{"compound": "MoCoSi4", "space_group": "R-3m, no. 166", "method": "PET-OMat-S (machine-learned potential)", "formation energy [eV/atom]": -0.24}
{"compound": "In2SeS", "space_group": "R3m, no. 160", "method": "HSE06@PBE", "computed smallest direct gap [eV]": 1.042}
{"compound": "In3Ga", "space_group": "Cmmm", "method": "r²SCAN", "volume [Å³/atom]": 24.2}
{"compound": "CrFe3", "space_group": "P4/mmm, no. 123", "method": "PET-OMat-S (machine-learned potential)", "volume [Å³/atom]": 11.4}
{"compound": "tetragonal TiH2", "method": "PBE", "lattice constant a [Å]": 3.203, "lattice constant c [Å]": 4.205, "density [g/cm³]": 3.841, "mean distance to the nearest neighbour [Å]": 1.915, "experiment": "a = 4.44 Å (ε, face-centred tetragonal, face-centred tetragonal cell, cathodically formed hydride layer), density = 3.9 g/cm³ (tetragonal)"}
{"compound": "ScB5P6", "space_group": "Amm2, no. 38", "method": "PBE", "density of states within about 0.4 eV of the Fermi level [states/eV per atom]": 0.237}
{"compound": "AlIn3PSb3", "space_group": "R3m, no. 160", "method": "LDA", "elastic constant C33 [GPa]": 100.5, "elastic constant C44 [GPa]": 22.43, "Poisson's ratio (Hill average)": 0.288, "Vickers hardness (empirical estimate) [GPa]": 3.976, "longitudinal speed of sound in a polycrystal [km/s]": 4.070, "transverse speed of sound in a polycrystal [km/s]": 2.222}
{"compound": "LuNbO4", "space_group": "Cmmm", "system": "at 1.5 GPa", "method": "mBJ", "computed band gap [eV]": 3.23}
{"compound": "hcp Y", "space_group": "P6_3/mmc, no. 194", "system": "+2.4% biaxial strain in the (0001) plane, other dimensions held", "method": "PBE", "lowest optical phonon at the zone centre (negative if imaginary) [cm⁻¹]": 89.79}
{"compound": "WMoO6", "space_group": "P2_1, no. 4", "method": "r²SCAN", "remark": "doubtful", "electron effective mass [m_e]": 0.58}
{"compound": "4H-ZnS", "space_group": "P63mc", "system": "started as P63mc", "method": "PBE", "energy relative to the R3m structure [meV/atom]": 0.30}
{"compound": "W2Nb2Si3Ge", "space_group": "Pmm2, no. 25", "method": "PBEsol", "density of states within about 0.2 eV of the Fermi level [states/eV per atom]": 0.531}
{"compound": "AuAlGa", "space_group": "F-43m, no. 216", "method": "LDA", "formation energy [eV/atom]": -0.40}
{"compound": "Nb2Ti6Si7Ge", "space_group": "Pmmm, no. 47", "system": "+2.25% shear strain between [100] and [010]", "method": "r²SCAN", "density of states within about 0.4 eV of the Fermi level [states/eV per atom]": 0.550, "energy relative to the unstrained cell [meV/atom]": 1.643, "shear stress [GPa]": 1.580}
{"compound": "Co3Ag", "space_group": "Imm2", "system": "+4.5% shear strain between [001] and [010]", "method": "EAM (force field)", "energy relative to the unstrained cell [meV/atom]": 0.701, "shear stress [GPa]": 0.391}
{"compound": "Ba2AlTaO6", "space_group": "Fm-3m, no. 225", "system": "started as Fm-3m", "method": "PBEsol", "shear modulus (Hill average) [GPa]": 104.6, "Young's modulus (Hill average) [GPa]": 261.9, "elastic constant C11 [GPa]": 275.1, "elastic constant C12 [GPa]": 126.1, "elastic constant C44 [GPa]": 131.4}
{"compound": "TaN", "space_group": "P6_3mc, no. 186", "system": "at 8 GPa", "method": "PBE", "remark": "doubtful", "mean Fermi velocity [10⁵ m/s]": 2.908}
{"compound": "CsCl-type LiAg", "method": "MACE-MPA-0 (machine-learned potential)", "volume [Å³/atom]": 16.1, "experiment": "volume = 15.90 Å³/atom (diffraction)"}
{"compound": "Sr2TiSnO6", "space_group": "Fm-3m, no. 225", "system": "on the lattice of Ba2TiSnO6", "method": "PBEsol", "remark": "doubtful", "hole mass (harmonic mean over directions) [m_e]": 1.115}
{"compound": "RbVBr3", "space_group": "P63/mmc", "method": "PBE", "magnetic moment [μB/atom]": 0.60}
{"compound": "VS2", "system": "sheet", "method": "r²SCAN", "work function [eV]": 5.61}
{"compound": "Cs2SnCdCl6", "space_group": "P4/mmm, no. 123", "method": "MACE-MPA-0 (machine-learned potential)", "shear modulus (Hill average) [GPa]": 12.09, "Young's modulus (Hill average) [GPa]": 30.98, "elastic constant C11 [GPa]": 43.48, "elastic constant C12 [GPa]": 11.25, "elastic constant C13 [GPa]": 12.94, "elastic constant C33 [GPa]": 52.29}
{"compound": "HfZrTiS6", "space_group": "P3m1", "method": "PBE+D3(BJ)", "density [g/cm³]": 4.593, "mean distance to the nearest neighbour [Å]": 2.504, "lattice constant a [Å]": 3.541, "lattice constant c [Å]": 16.97, "mean distance from the S site to its 3 nearest neighbours [Å]": 2.504}
{"compound": "HfTiO4", "space_group": "P-42_1m, no. 113", "system": "+1% uniaxial strain along [100]", "method": "B3LYP", "computed band gap [eV]": 4.02, "experiment": "HfTiO4 (orthorhombic, Pbcn): optical gap = 3.42 eV (film, annealed, indirect allowed transition, XPS Hf:Ti 0.38:0.62, optical absorption)"}